ReSi5N8 [P1], middle pair
functional: HSE
remark: doubtful: the reference from which the result counts may be unsound
binding energy E_b of the defect pair (negative for attraction): -0.573 eV

orthorhombic perovskite GaYO3, cadmium on the gallium site, 1 in every 8 substituted
functional: r2SCAN+rVV10
substitutional energy: 4.65 eV

PdPt5Se12 [C2/m], bromine on the selenium site (site 4 of 4), 1 in every 24 substituted
functional: r2SCAN+rVV10+SOC
remark: doubtful: it includes the strain energy of another functional's geometry
substitutional energy: 0.15 eV

In2Cu2Te3S [C2]
functional: optPBE-vdW
E_form: -0.33 eV atom⁻¹

Fe4Co8SiGe3 [Pm-3m]
functional: GGA-PBEsol
ΔH_mix relative to Co2FeSi (Fm-3m) and Co2FeGe (Fm-3m): 1.240 meV/atom

GaIn5TeSe5, neutral indium-site vacancy (site 3 of 5) in a sheet, 36-atom supercell
functional: HSE
remark: doubtful
work function φ: 5.95 eV

Bi4Ag3MgSr2 [C222], sodium on the strontium site, 1 in every 6 substituted
functional: mBEEF
near-Fermi-level density of states (DOS, window half-width ≈ 0.4 eV): 0.159 states/eV per atom

Cu2NiPd [R-3m], (11-20) face, 5.2 Å thick
functional: AM05
computed band gap: 0.00 eV

Ga2LaAg3O6 [C2/m]
functional: LDA
remark: doubtful: it includes the strain energy of another functional's geometry
ΔH_mix relative to AgGaO2 (R-3m) and AgLaO2 (R-3m): 85.28 meV/atom

AuKSe2 [P4/mbm], neutral selenium-site vacancy, 32-atom supercell
functional: PBE0-1/3
computed width of the largest electronic gap close to E_F: 1.462 eV
computed energy gap between occupied and unoccupied states: 1.462 eV

AlWTaTi [F-43m], (110) face, 9.0 Å thick
functional: r2SCAN+SOC
near-Fermi-level density of states (DOS, window half-width ≈ 0.2 eV): 0.564 states/eV per atom

dimagnesium silicate [Cmc21], ruthenium on the silicon site, 1 in every 6 substituted
functional: WC
net spin magnetization integrated over the cell: 2 μB

face-centered cubic platinum
functional: GGA-PBEsol
V/N: 15.0 A^3/atom
experiment: volume 15.08 Å³/atom (diffraction)

Al4InAg3La2 [P-4m2], zinc on the silver site (5-fold site), 1 in every 12 substituted
functional: HSE
near-Fermi-level density of states (DOS, window half-width ≈ 0.4 eV): 0.362 states/eV per atom

TiSi2-type Al2Ru, platinum on the aluminum site, 1 in every 16 substituted
functional: LAK
remark: doubtful: it includes the strain energy of another functional's geometry
substitutional energy: 1.79 eV

GeSeTe [C2/m], atomically thin sheet, 2 layers thick
functional: PBEsol+D3(BJ)
near-Fermi-level density of states (DOS, window half-width ≈ 0.2 eV): 0.446 states/eV per atom

Ag2CdSiS4 [Pmn21], Se substituting for Cd, 1 in 4
functional: HSE
computed width of the largest electronic gap close to E_F: 2.305 eV
computed energy gap between occupied and unoccupied states: 2.305 eV
experiment: undoped Ag2CdSiS4 (Pmn21): band gap 2.56 eV (powder, diffuse reflectance)

SnCuPd4 [C2/m]
functional: r²SCAN
a-axis length: 4.645 Å
b: 8.750 Å
lattice parameter c: 4.624 Å

Ta2VC2 [R-3m], (11-20) surface, 9.2 Å film
functional: r2SCAN+SOC
remark: doubtful: it includes the strain energy of another functional's geometry
E_surf: 3.57 J/m^2

Sc4N2O3 [C2/m]
functional: HSE
mass density: 3.793 g/cm^3
mean nearest-neighbor separation: 2.075 Å
a-axis length: 10.40 Å
b: 3.157 Å
lattice parameter c: 8.058 Å
lattice angle β of the conventional cell: 122.1 °

CsTiTe2 [C2/c], (001) surface, 11.8 Å film
functional: r2SCAN+D3(BJ)
maximum site-projected spin moment: 1.014 μB

VRb2Cl4Br2 [I4/mmm], (100) face, 10.6 Å thick
functional: HISS
ionisation energy: 7.97 eV

ordered Sn0.25Ge0.75O2 [C2], boron on the germanium site (site 2 of 2), 1 in every 6 substituted
functional: r²SCAN
substitutional energy: 0.65 eV

Nb6Ta2AsP7 [Amm2]
functional: LDA
computed energy gap between occupied and unoccupied states: 0.000 eV